With HSE06+D3(BJ), we obtain for C8H18N2Te4 in C2/m (-0.75% biaxial strain in the (100) plane) a computed minimum direct band gap of 1.772 eV and a hole effective mass (harmonic mean over directions) of 0.977 m₀.

Calculations on CsH4NiRb in I-4m2 with B1WC yield a computed minimum direct band gap of 2.841 eV.

Experiment gives Ta2O5 (Amm2) a band gap of 4.0 eV (powder, diffuse reflectance). With HSE06, we obtain for B-tantalum(V) oxide a computed minimum direct band gap of 4.850 eV.

Calculations on GeMg4N8Sn3 in P1 with HSE06 yield a computed minimum direct band gap of 2.655 eV.